Computed values

Within PET-OMat-S (machine-learned potential), tetragonal Pt$_2$Pu$_2$Ge in P4/mbm, No. 127 (remark: not the ground state; without LO-TO splitting) is found to have a highest-frequency Γ mode without LO–TO splitting of 151 cm⁻¹.
Within GFN1-xTB (tight binding), monoclinic GaIn$_5$N$_5$As in Cm, No. 8 (-1% biaxial strain in the (001) plane) is found to have a V/N of 17.5 Å³ per atom.
Within r2SCAN meta-GGA, rhombohedral RhTlSe$_2$ in R$\bar{3}$m, No. 166 (remark: without LO-TO splitting) is found to have a highest-frequency Γ mode without LO–TO splitting of 215 cm⁻¹.
Within HSE06 hybrid DFT, Cd6MgZnS6Se2 in Fmm2 (+3.6% biaxial strain in the (010) plane) is found to have a theoretical E$_g$ of 1.75 eV.
trigonal SnHfSe$_4$ in P$\bar{3}$m1, No. 164 was studied in r2SCAN+D3(BJ) (remark: without LO-TO splitting), where its highest-frequency Γ mode without LO–TO splitting equals 263 cm⁻¹.
Within DFT-LDA, tetragonal magnesium boron nitride in P4/mmm, No. 123 (+1% biaxial strain in the (001) plane) is found to have a strain energy per atom of 1.663 meV/atom and an average of the two in-plane principal stresses (tension taken as positive) of 2.892 GPa.
tetragonal PtCoTi$_6$ in I4/mmm, No. 139 (-2% biaxial strain in the (001) plane) was studied in r2SCAN+SOC, where its theoretical E$_g$ equals 0.00 eV.
triclinic AlKSeS in P1, No. 1 was studied in PET-OMAD-S (machine-learned potential), where its bulk modulus B equals 17 GPa.
orthorhombic Al$_5$Pd$_3$ in Pmmm, No. 47 was studied in MACE-MPA-0 (machine-learned potential), where its bulk modulus B equals 132 GPa.
monoclinic RhTeCl in C2/m, No. 12 (+3.6% shear strain between [001] and [010]) was studied in r2SCAN+D3(BJ), where its directionally averaged hole effective mass (harmonic mean) equals 1.217 m_e, its strain energy per atom equals 2.972 meV/atom and its shear stress σ$_s$ equals 1.137 GPa.
Within SCAN, tetragonal WSr$_2$O$_4$ in I4/mmm, No. 139 is found to have a DOS near E$_F$ (about ±0.2 eV) of 0.309 states/eV per atom.
cubic krypton in Fm$\bar{3}$m, No. 225 (+2% biaxial strain in the (111) plane) was studied in r2SCAN+D3(BJ), where its V/N equals 47.8 Å³ per atom.
Within PBEsol+D3(BJ), AgNCO in P21/m (at 4.5 GPa) is found to have a V/N of 11.8 Å³ per atom. Experiment gives AgNCO (P21/m) at ambient pressure a volume of 14.89 Å³/atom (diffraction).
Within DD-r2SCANH, rhombohedral C$_3$H$_{12}$AlN in R3m, No. 160 is found to have a theoretical direct band gap of 9.107 eV.
Within revTPSS, orthorhombic In$_4$BP$_3$As$_2$ in Imm2, No. 44 (remark: doubtful: the gap is so narrow that the bands may be inverted) is found to have a directionally averaged hole effective mass (harmonic mean) of 0.363 m_e.
Within DFT (PBEsol), tetragonal Ga$_2$Al$_4$IrCe in P4/mmm, No. 123 is found to have a V/N of 18.0 Å³ per atom.
Within HSE06+D3(BJ), C2N2S in Pbca (+3% biaxial strain in the (100) plane, other dimensions held) is found to have a theoretical direct band gap of 5.095 eV and a directionally averaged hole effective mass (harmonic mean) of 4.781 m_e.
trigonal ZnCo$_3$Hf$_2$ in P$\bar{3}$m1, No. 164 was studied in r2SCAN meta-GGA, where its V/N equals 14.1 Å³ per atom.
Within AK13, orthorhombic TaGa$_2$SbO$_8$ in Cmmm, No. 65 (at 12 GPa) is found to have a theoretical direct band gap of 2.961 eV.
Within PET-OMat-S (machine-learned potential), LaYAgAl in P4mm (remark: without LO-TO splitting) is found to have a highest-frequency Γ mode without LO–TO splitting of 216 cm⁻¹.
tetragonal AlBiLa$_2$O$_6$ in I4/m, No. 87 was studied in r2SCAN meta-GGA, where its conduction-band effective mass equals 0.89 m_e.
tetragonal Pd$_2$Rh$_4$Sc$_2$B in I4/mmm, No. 139 was studied in DFT (PBEsol) (remark: without LO-TO splitting), where its highest-frequency Γ mode without LO–TO splitting equals 610 cm⁻¹.
Cd2HgS3 in Cc was studied in r2SCAN0, where its theoretical direct band gap equals 2.461 eV.
Within optB88-vdW, tetragonal CoZnSe$_2$ in P$\bar{4}$m2, No. 115 (remark: not the ground state) is found to have a magnetic moment per atom of 0.66 μ_B/atom.
ZnBiP in P3m1 was studied in HSE12, where its theoretical E$_g$ equals 0.00 eV.
Within r2SCAN meta-GGA, cubic CdCu$_4$Zr in F$\bar{4}$3m, No. 216 is found to have a DOS near E$_F$ (about ±0.2 eV) of 0.207 states/eV per atom, a G$_{Hill}$ of 68.36 GPa, a Young's modulus (Voigt–Reuss–Hill average) of 176.7 GPa, a stiffness matrix element C11 of 215.3 GPa, a stiffness matrix element C12 of 105.5 GPa and a stiffness matrix element C44 of 79.14 GPa.
Within vdW-DF3-opt2, tetragonal CuTiSc$_2$ in P4/mmm, No. 123 (-1.5% uniaxial strain along [001]) is found to have a theoretical E$_g$ of 0.00 eV.
Within SevenNet-0 (machine-learned potential), rhombohedral KB$_2$BiO$_6$ in R$\bar{3}$, No. 148 is found to have a ΔE$_f$ of -1.86 eV per atom.
tetragonal RuTi$_2$Ge$_2$ in P4/mbm, No. 127 was studied in PET-OMat-S (machine-learned potential), where its ΔE$_f$ equals -0.57 eV per atom.
rhombohedral Ba$_3$Te$_2$O$_9$ in R$\bar{3}$m, No. 166 was studied in DFT (PBEsol) (remark: without LO-TO splitting), where its highest-frequency Γ mode without LO–TO splitting equals 741 cm⁻¹.
Within HSE06 hybrid DFT, MgHfNi4 in F-43m (-1.2% biaxial strain in the (001) plane) is found to have a theoretical E$_g$ of 0.00 eV.
Within MACE-MPA-0 (machine-learned potential), tetragonal Al$_5$CuRu$_4$ in P4/mmm, No. 123 is found to have a ΔE$_f$ of -0.61 eV per atom.